Calculations on HfZrGe2Se8 (space group P2) with PBE yield a calculated band gap E$_g$ of 0.62 eV.
With PBE, we obtain for CuZnAlP$_2$ (space group Pmmm) (in the unit cell of CuZnAlAs$_2$) a calculated band gap E$_g$ of 0.00 eV.
Measurements on SnO2 (P42/mnm) find a band gap of 3.5 eV (approximate). Calculations on SnO$_2$ (space group P3$_2$21) with PBE0 yield a calculated band gap E$_g$ of 4.07 eV.
Calculations on a sheet of HfS$_2$ (+0.75% in-plane biaxial strain) with HSE06 yield a calculated band gap E$_g$ of 2.12 eV.
With HSE06@PBE, we obtain for HfGe2SiO8 (space group Cmmm) a calculated band gap E$_g$ of 4.16 eV.
Calculations on MnAl2O4 spinel (space group Fd-3m) (-2.4% biaxial strain in the (001) plane) with r2SCAN yield a calculated band gap E$_g$ of 3.19 eV.
With PBE+rVV10L, we obtain for CoNi$_2$Al$_3$ (space group P4/mmm) ([100], [001] shear strain component = +2.25%) a calculated band gap E$_g$ of 0.00 eV.
With optB88-vdW, we obtain for NbZrTi2Si8 (space group Amm2) a calculated band gap E$_g$ of 0.00 eV.
When unstrained PbO (α, P4/nmm) is measured, the band gap is 1.96 eV (direct). Calculations on alpha-PbO (space group P4/nmm) (-1% biaxial strain in the (001) plane) with PBE+D3(BJ) yield a calculated band gap E$_g$ of 1.20 eV.
Calculations on Ti$_2$Nb$_3$CrN$_6$ (space group P3m1) with PBE yield a calculated band gap E$_g$ of 0.00 eV.
Calculations on HgCd4S3Se2 (space group R3m) with HSE06 yield a calculated band gap E$_g$ of 1.09 eV.
With PBE, we obtain for HfGeSiTe$_6$ (space group P2) (remark: doubtful: the gap is so narrow that the bands may be crossed or inverted) a calculated band gap E$_g$ of 0.07 eV.
Experiment gives unstrained NbFeSb (F-43m) a band gap of 0.51 eV (at an unstated temperature, from high-temperature transport measurements). With PBEsol, we obtain for NbFeSb (space group F-43m) (+2.25% shear strain between [001] and [110]) a calculated band gap E$_g$ of 0.50 eV.
Experimentally, CdS (phase not stated) has a band gap of 2.4 eV (bulk macrocrystals). Calculations on rock-salt CdS (space group Fm$\bar{3}$m) with r2SCAN yield a calculated band gap E$_g$ of 0.73 eV.
In experiments on unstrained LaPd2As2 (ThCr2Si2 type, collapsed tetragonal, I4/mmm), the band gap is 0 eV (a metal, no gap). Calculations on ThCr2Si2-type LaPd$_2$As$_2$ ((001) in-plane biaxial strain of +2%) with r2SCAN yield a calculated band gap E$_g$ of 0.00 eV.
Calculations on CN4Ta4W (space group P3m1, no. 156) with PBE yield a calculated band gap E$_g$ of 0.00 eV.
With LDA, we obtain for Nb$_2$WMoS$_8$ (space group Pmm2) (uniaxial strain ∥ [100]: +3%) a calculated band gap E$_g$ of 0.00 eV.
Measurements on HfO2 (phase not stated) find a band gap of 5.8 eV (approximate). Calculations on fluorite HfO$_2$ with PBEsol yield a calculated band gap E$_g$ of 3.69 eV.
With LDA, we obtain for Ga$_2$AlB$_3$N$_6$ (space group R3) a calculated band gap E$_g$ of 2.14 eV.
With revPBE, we obtain for YSc$_2$InN$_4$ (space group R3m) a calculated band gap E$_g$ of 0.80 eV.
With PBEsol, we obtain for CdCoO3 (space group P4/mmm) a calculated band gap E$_g$ of 0.00 eV.
When unstrained CoAl (Pm-3m) is measured, the band gap is 0 eV (metallic, no gap). Calculations on B2 CoAl ((001) in-plane biaxial strain of -1%) with PBE yield a calculated band gap E$_g$ of 0.00 eV.
Calculations on cubic Na$_3$SbSe$_4$ ((001) in-plane biaxial strain of +2.4%) with PBEsol yield a calculated band gap E$_g$ of 0.69 eV.
Calculations on In2Ga3AlAs6 (space group P3m1) with PBE (remark: doubtful: so small a gap may close between the k-points) yield a calculated band gap E$_g$ of 0.06 eV.
With PBEsol0, we obtain for β-Ge$_3$N$_4$ (+3% strain along [0001], no Poisson relaxation) a calculated band gap E$_g$ of 3.85 eV.
Calculations on SnGeBi2Te5 (space group R3m) with rev-vdW-DF2 (remark: doubtful: the gap is so narrow that the bands may be crossed or inverted) yield a calculated band gap E$_g$ of 0.06 eV.
Calculations on a sheet of In$_6$Se$_5$S with rev-vdW-DF2 yield a calculated band gap E$_g$ of 1.40 eV.
With HSE06@PBE, we obtain for InGaPAs (space group P3m1) (+1.5% uniaxial strain along [0001]) a calculated band gap E$_g$ of 0.93 eV.
Calculations on Sc$_3$Ga$_5$BAl$_3$N$_{12}$ (space group P31m) (-3% biaxial (10$\bar{1}$0) strain at constant perpendicular cell length) with SCAN yield a calculated band gap E$_g$ of 2.72 eV.
As measured, unstrained GeO2 (rutile, P42/mnm) has a band gap of 4.68 eV. Calculations on α-cristobalite GeO2 (space group P41212) (-0.8% biaxial strain in the (001) plane) with PBE yield a calculated band gap E$_g$ of 3.13 eV.
With PBEsol, we obtain for TiSiO4 (space group I41md) (+0.75% biaxial strain in the (100) plane) a calculated band gap E$_g$ of 1.47 eV.
Calculations on Cu2OSe (space group P-4m2) (+1.6% biaxial strain in the (001) plane) with r2SCAN yield a calculated band gap E$_g$ of 0.00 eV.